Computed values

DFT (r2SCAN) gives orthorhombic W₂MoN₃ (tungsten molybdenum nitride) [Imm2, #44] (+2.4% biaxial strain in the (001) plane) a density of states within about 0.4 eV of the Fermi level of 0.552 states/eV per atom, an energy relative to the unstrained cell of 26.42 meV/atom and a mean in-plane stress, positive in tension of 16.78 GPa.
vdW-DF-C09 gives monoclinic Ga₄SiO₈ [C2/m, #12] (at 1.5 GPa) an electron effective mass of 0.28 m_e.
DFT (LDA) gives rock-salt vanadium(IV) carbide (at 10 GPa) a volume of 8.3 Å³/atom. Experimentally, VC (Fm-3m) at ambient pressure has a volume of 9.14 Å³/atom (diffraction).
WC predicts that trigonal Cu₂GaAlO₄ (copper gallium aluminum oxide) [P3̄m1, #164] has a volume of 10.5 Å³/atom.
HSE06@PBE gives trigonal Ga₂PAs [P3m1, #156] (+4.5% shear strain between [11-20] and [1-100]) a computed band gap of 1.41 eV. As measured, unstrained GaP0.5As0.5 (alloy, F-43m) has a band gap of 2.05 eV.
DFT (LDA) predicts that Cu2O [Pn-3m] (remark: doubtful) has a shear modulus (Hill average) of 3.12 GPa, a Young's modulus (Hill average) of 9.31 GPa, an elastic constant C11 of 176.5 GPa, an elastic constant C12 of 160.4 GPa, an elastic constant C44 of 1.46 GPa and a Poisson's ratio (Hill average) of 0.491. Experiment gives it a shear modulus of 10.35 GPa (Cu2O type, Hill average from single-crystal elastic constants, ultrasonic pulse), a Young's modulus of 30.12 GPa (cuprite, 293 K), a C11 of 126.1 GPa (cuprite, 293 K), a C12 of 100.3 GPa (pulse-echo), a C44 of 13.6 GPa (cuprite, 293 K) and a Poisson's ratio of 0.455 (Cu2O type, Hill average from single-crystal elastic constants, ultrasonic pulse).
DFT-PBEsol gives rhombohedral InPNi₂O₆ [R3, #146] a volume of 9.6 Å³/atom.
MEAM (force field) predicts that tetragonal intermetallic FeCo₄Ni₃ [P4̄m2, #115] has an elastic constant C44 of 99.42 GPa, a Poisson's ratio (Hill average) of 0.309, a longitudinal speed of sound in a polycrystal of 5.995 km/s, a transverse speed of sound in a polycrystal of 3.149 km/s and an elastic Debye temperature of 469.1 K.